Nd3Mn9Si2Sb3 (P-62m)
functional: DFT-PBE
average volume per atom: 17.6 Å³ per atom

K3Cu3As2 (R-3m), +3% biaxial strain in the (0001) plane, other dimensions held
functional: DFT (r2SCAN)
average electron effective mass: 0.45 mₑ

monoclinic O₉P₂Te₂ (No. 9)
functional: DFT-PBEsol
lattice parameter a: 5.378 Å
unit-cell edge length b: 13.66 Å
unit-cell parameter c: 9.619 Å
ρ: 4.455 g/cm³
average nearest-neighbor distance: 1.640 Å
angle between the a and c axes of the conventional cell: 103.4 °
measured: a = 5.382, b = 13.699, c = 9.587 Å (single crystal, 298 K, single-crystal X-ray diffraction, on the paper's own axes)

CuSe (Fm-3m)
functional: DFT (LDA)
formation energy per atom: -0.08 eV atom⁻¹
measured: CuSe (hexagonal, P63/mmc): formation enthalpy = -40 kJ/mol